DFT results

monoclinic Ti3Cr2Li4O11 in C2/m by r2SCAN -> largest atomic moment 2.28 μB, magnetisation 0.00 T, lead of parallel spins over the best other order -20 meV per magnetic atom
Nb by PBE -> formation energy 0.00 eV per atom
NaV2HS2 in P4/mmm by r2SCAN+rVV10 -> calculated band gap 0.22 eV
triclinic Ra2P2PoS5 in P1 by r2SCAN+D4 -> density 5.03 g/cm³
tetragonal Pt3Ge in P4/mbm by PBE -> formation energy -0.29 eV per atom
Sr2SnWO6 in P21/c by r2SCAN+U -> calculated band gap 1.19 eV
cubic Fe4MnZnO8 in F-43m by spin-polarised G₀W₀@r2SCAN (with PBEsol+U's spin-orbit coupling added) -> splitting of the conduction edge between the spins by G0W0 from r2SCAN with spin-orbit coupling 1.79 eV, band gap by G0W0 from r2SCAN with spin-orbit coupling 1.68 eV, margin from the conduction edge up to the lowest empty d level by G0W0 from r2SCAN with spin-orbit coupling 0.00 eV
γ-MnO2H in P2_1/c by r2SCAN+U+rVV10 -> volume 8.4 Å³ per atom; vs lab value: volume = 8.45 Å³/atom (diffraction)